crystal; space group; case; method; remark; result; measured
tetragonal Rh4CuAl5; P4/mmm, tetragonal; under biaxial strain of -1.2% in the (001) plane; DFT-PBEsol; -; "strain energy per atom 3.961 meV per atom; average in-plane stress (tensile positive) -3.994 GPa"; -
cubic TiMnIrRu; P-43m, cubic; -; PET-OMat-S (machine-learned potential); -; bulk modulus B 208 GPa; -
monoclinic FePd8Cu2; C2/m, monoclinic; -; DFT-PBEsol; without LO-TO splitting; highest-frequency Γ mode without LO–TO splitting 223 cm^-1; -
tetragonal ZrAu5Ag2; I4/mmm, tetragonal; -; LDA (VWN); -; average DOS within approximately ±0.2 eV of the Fermi level 0.350 states/eV per atom; -
Zr2OsSi2; C2/m; -; vdW-DF3-opt1; -; average DOS within approximately ±0.2 eV of the Fermi level 0.450 states/eV per atom; -
BaBe2ZnB2O6F2; P-3; at 2 GPa; PBE0; -; calculated direct band gap 8.315 eV; -
orthorhombic K2FeSe2; Ibam, orthorhombic; -; DFT-PBEsol; -; "VRH shear modulus G 10.96 GPa; VRH-averaged elastic modulus E 28.66 GPa; maximum local spin moment 3.225 Bohr magnetons; Poisson's ratio (Hill) 0.307; longitudinal wave speed c_L in a polycrystal 3.371 km/s; transverse acoustic velocity v_T in polycrystalline form 1.779 km/s"; -
tetragonal W3Si2; P4/mbm, tetragonal; under biaxial strain of -2% in the (001) plane; r²SCAN+SOC; -; atomic volume 14.1 Å^3/atom; -
orthorhombic PbSi7C2; Imm2, orthorhombic; -; DFT-HSE06; -; atomic volume 15.7 Å^3/atom; -
cubic LiNbIrAl; P-43m, cubic; -; DFT (LDA); -; average DOS within approximately ±0.4 eV of the Fermi level 0.389 states/eV per atom; -
tetragonal Ga3NAs2; I-4m2, tetragonal; under biaxial strain of -0.8% in the (001) plane; DFT-r2SCAN; -; out-of-plane strain normal to (001) 0.781 %; -
Sc6TeO4; C2/m; -; DFT-PBEsol; -; "average DOS within approximately ±0.4 eV of the Fermi level 0.430 states/eV per atom; VRH shear modulus G 46.23 GPa; VRH-averaged elastic modulus E 122.2 GPa; Poisson's ratio (Hill) 0.321; longitudinal wave speed c_L in a polycrystal 5.982 km/s; transverse acoustic velocity v_T in polycrystalline form 3.070 km/s"; -
cubic TiTa2Mo; F-43m, cubic; -; PET-OMat-S (machine-learned potential); -; "VRH shear modulus G 18.08 GPa; VRH-averaged elastic modulus E 52.42 GPa; total-energy difference E − E_Immm 64.87 meV per atom; Poisson's ratio (Hill) 0.449; longitudinal wave speed c_L in a polycrystal 4.010 km/s; transverse acoustic velocity v_T in polycrystalline form 1.216 km/s"; -
rhombohedral Ga4BN4As; R3m, rhombohedral; in the Al4BN4As lattice; rev-vdW-DF2; -; average DOS within approximately ±0.2 eV of the Fermi level 0.120 states/eV per atom; -
CdMg3O4; Pmm2; -; HSE06+BSE; -; "E_b (lowest direct exciton) 0.575 eV; energy of the first bright exciton 2.731 eV; reflectance R at λ = 589 nm 11.40 %; refractive index n (λ = 589 nm) 2.019"; -
cubic Li9NSe3; Pm-3m, cubic; -; MACE-MPA-0+D3(BJ) (machine-learned potential); without LO-TO splitting; highest-frequency Γ mode without LO–TO splitting 566 cm^-1; -
trigonal CaRhO6Br; P312, trigonal; under biaxial strain of +1.2% in the (0001) plane; DFT-HSE06; -; out-of-plane strain normal to (0001) -1.069 %; -
Cu4GeSb3; Pm-3m; -; PET-OMAD-S (machine-learned potential); without LO-TO splitting; highest-frequency Γ mode without LO–TO splitting 182 cm^-1; -
PtCoAl; P63/mmc; -; DFT-HSE06; doubtful; E_f -0.69 eV per atom; -
tetragonal SrTe3; P-421m, tetragonal; -; DFT-PBEsol; -; bulk modulus B 36 GPa; -
hexagonal calcium monoselenide; P63/mmc, hexagonal; -; DFT-PBEsol; -; calculated direct band gap 2.291 eV; CaSe (phase not stated): smallest direct gap = 4.9 eV (2 K, at X)
orthorhombic MnFe4Pt3Pd4; Pmmm, orthorhombic; -; DFT-HSE06; not the ground state; "average DOS within approximately ±0.4 eV of the Fermi level 0.341 states/eV per atom; spin polarization near the Fermi level -36.07 %; maximum local spin moment 4.362 Bohr magnetons"; -
CaCoNiGe2; I-4m2; -3% biaxial strain in the (001) plane, other dimensions held; DFT (LDA); -; net spin moment 0.00 μB per atom; -
Pd4CoIr7; C2; -; DFT-r2SCAN; -; net spin moment 0.27 μB per atom; -
CCl3F3Si; C2/m; -; PET-MAD-S 1.6+D3(BJ) (machine-learned potential); -; atomic volume 20.5 Å^3/atom; volume = 21.24 Å³/atom (diffraction)
tetragonal TiFe2Sn; P4/mmm, tetragonal; -; rVV10; -; atomic volume 14.1 Å^3/atom; TiFe2Sn (Fm-3m): volume = 14.01 Å³/atom (diffraction)
FeSi5; I4/mcm; on the lattice of FeGa5; DFT-r2SCAN; -; "average DOS within approximately ±0.4 eV of the Fermi level 0.315 states/eV per atom; spin polarization near the Fermi level 47.92 %; maximum local spin moment 2.253 Bohr magnetons"; -
orthorhombic HgSnBi2; Pmmn, orthorhombic; -; DFT-PBEsol; -; atomic volume 28.6 Å^3/atom; -
trigonal BaGeV2O8; P-3m1, trigonal; -; DFT-PBEsol; -; bulk modulus B 80 GPa; -
rhombohedral In2CF2; R-3m, rhombohedral; -; RPA@r²SCAN; -; E_f -0.87 eV per atom; -
CrW3C2N2; P3m1; -; HISS+SOC; -; average DOS within approximately ±0.2 eV of the Fermi level 0.266 states/eV per atom; -
rhombohedral Y3ScO6; R3, rhombohedral; -0.8% [0001] uniaxial strain; DFT-PBEsol; -; electron effective mass 0.65 m0; -